| Crystal | Space group | Case | Method | Remark | Result | experiment |
|---|---|---|---|---|---|---|
| Hf3TiO8 | Fmm2 | - | SevenNet-0 (machine-learned potential) | - | volume 11.0 A^3/atom | - |
| (112̄0) wurtzite AlP surface | P6₃mc | 7.7 Å thick | DFT-LDA | - | calculated band gap 1.80 eV | bulk AlP (zincblende, F-43m): band gap 2.45 eV (298 K, indirect) |
| CdZnSeTe | R3m | neutral Cd antisite on the Te site (CdTe), 28-atom supercell, referenced to the pure elements | PET-OMat-S+D3(BJ) (machine-learned potential) | - | ΔEf 3.24 eV | - |
| TiSnSSe₃ | Cm | 2D sheet, 2-layer | DFT-LDA | - | cleaving energy 0.27 J m-2 | - |
| CuPt-ordered Ga₀.₅Al₀.₅As | - | neutral As vacancy (VAs) (next to 3 Al and 1 Ga), 64-atom supercell, referenced to the pure elements | MACE-MPA-0 (machine-learned potential) | - | ΔEf 3.12 eV | - |
| ordered InTe₀.₅Se₀.₅ | R3m | 2D sheet, 1L nanosheet | PBE0@PBE | - | calculated band gap 2.49 eV | - |
| Ti₂BiAlO₆ | R3 | - | DFT (PBEsol) | - | formation enthalpy -2.45 eV per atom | - |
| (110) C1b MnPtSb surface | - | 11.0 Å thick | DFT (PBE) | - | electron work function 4.55 eV | - |
| MoS₂ | - | neutral S antisite on the Mo site (SMo) in a sheet, S-rich, in-plane εxx = εyy = -2.4%, 36 atoms per cell | DFT (PBE) | - | ΔEf 4.03 eV | - |
| FeNiB2 | Pmn21 | (010) surface, 5.2 Å film | DFT-LDA | doubtful | electronic DOS in a window of about ±0.2 eV centered on the Fermi energy 0.932 states/eV per atom | - |
| zinc-blende CdSe | F-43m | (110) surface, 12.9 Å film | TPSS | - | electron affinity χ 4.34 eV | CdSe (P63mc): electron affinity 4.95 eV (approximate value) |
| Cu2CoSnS4 | I-42m | neutral Sn interstitial, 32-atom cell | DFT (r2SCAN) | doubtful: the moment doesn't fit the electron count, so bands are partly filled on this k-mesh | net spin magnetization integrated over the cell 1.704 μB; largest local magnetic moment (spin contribution) 2.009 μB | - |
| VNbO₄ | P4̄2₁m | neutral Nb vacancy (Vac_Nb), 24-atom supercell, referenced to the pure elements | DFT (PBEsol) | - | ΔEf 4.94 eV | - |
| ZrMoN₂ | P6̄m2 | neutral Zr antisite on the Mo site (ZrMo), calculated in a cell of 36 atoms | LAK | - | electronic DOS in a window of about ±0.4 eV centered on the Fermi energy 0.211 states/eV per atom | - |
| orthorhombic tridymite (SiO₂) | C222₁ | (110)-oriented surface, 13.1 Å thick | DFT (PBE) | - | surface energy per unit area 1.74 J m-2 | SiO2 (phase not stated): mean surface energy 0.307 J/m² (silica) |
| MgMn₄O₆ | P1̄ | substitutional Cr impurity at the Mn site (CrMn) (site 1 of 2), 1 out of 12 | DFT (PBEsol) | - | unit-cell parameter a 4.975 angstrom; unit-cell edge length b 5.236 angstrom; c-axis lattice parameter 5.563 angstrom; ⟨d⟩ from the doped site to its 4 NNs 1.966 angstrom; relative change in volume per atom -1.765 % | - |
| In2GaAlSb4 | I-42m | - | optB86b-vdW | - | formation enthalpy -0.09 eV per atom | - |
| MnP-type IrSi | Pnma | (100) surface, 8.3 Å film | DFT (PBE) | - | electron work function 4.99 eV | IrSi (Pnma): work function 5.08 eV (photoemission in UHV) |
| GeBi₂Te₄ | R3̄m | 2D sheet, 2-layer | rev-vdW-DF2 | - | ⟨dNN⟩ 3.042 angstrom; separation of the outermost nuclei along the surface normal 24.93 angstrom; average interlayer spacing 13.88 angstrom | - |
| Si₂CGe | Pmn2₁ | substitutional Al impurity at the Si site (AlSi) (3-fold site), Al doping level: 25% | AM05 | doubtful | electronic DOS in a window of about ±0.4 eV centered on the Fermi energy 0.086 states/eV per atom | - |
| MoAlB MAB phase | - | neutral Mo vacancy (VMo), 30-atom supercell, referenced to the pure elements | DFT (PBE) | doubtful: it includes the strain energy of another functional's geometry | ΔEf 2.65 eV | - |
| (010) HfZrTiN₃ surface | Imm2 | 4.4 Å thick | DFT (PBE) | - | electronic DOS in a window of about ±0.2 eV centered on the Fermi energy 0.487 states/eV per atom | - |
| In | - | (110)-oriented film, approx. thickness 15 Å, Sb instead of the outermost In | DFT (PBE) | - | ⟨dNN⟩ 3.331 angstrom; separation of the outermost nuclei along the surface normal 12.32 angstrom; distance from a substituent to the closest unsubstituted atom of the slab 3.316 angstrom | - |
| ordered Si₀.₅Ge₀.₅ | Pmc2₁ | neutral Si vacancy (VSi) (next to 3 Ge and 1 Si), calculated in a cell of 24 atoms | DFT-LDA | - | net spin magnetization integrated over the cell 0.000 μB; largest local magnetic moment (spin contribution) 0.000 μB | - |
| Pt₃Ni₅Si₄ | P3m1 | substitutional Bi impurity at the Si site (BiSi) (next to 8 Ni and 3 Pt), Bi doping level: 8.33% | DFT (PBEsol) | - | unit-cell parameter a 3.912 angstrom; c-axis lattice parameter 11.68 angstrom; ⟨d⟩ from the doped site to its 11 NNs 2.750 angstrom; relative change in volume per atom 4.997 % | - |
| BN | F4̄3m | - | rSCAN | - | volume 5.9 A^3/atom | volume 5.91 Å³/atom (diffraction) |
| (010) Zn₂SiO₄ surface | Pbam | 4.7 Å thick | DFT (r2SCAN) | - | surface energy per unit area 1.21 J m-2 | - |
| Ta₆AlSiC₄ | P6̄m2 | neutral Ta vacancy (VTa) (site 3 of 3), calculated in a cell of 48 atoms | DFT (PBEsol) | - | average outward displacement of the defect's nearest neighbors 0.029 angstrom; greatest distance moved by any host atom 0.087 angstrom | - |
| SrCaTi₂O₆ | I4̄2m | - | DFT (r2SCAN) | doubtful: it includes the strain energy of another functional's geometry | formation enthalpy -3.43 eV per atom | - |
| (112̄0) Hf₄N₃ surface | R3m | 4.8 Å thick | DFT (r2SCAN) | doubtful: it includes the strain energy of another functional's geometry | surface energy per unit area 2.56 J m-2 | - |
| Mg₂ZnO₃ | P3̄m1 | neutral O vacancy (VO) (next to 3 Mg and 3 Zn), biaxially strained by +1.2% in the (0001) plane ({111} in cubic notation), cell of 24 atoms | DFT-LDA | - | calculated widest gap in the density of states around EF 1.950 eV; calculated energy separation between the highest filled and lowest empty states 1.950 eV | - |
| InGaS2 | P-3m1 | sheet, 1 layer | PBEsol+D3(BJ) | doubtful | electron affinity χ 4.46 eV | - |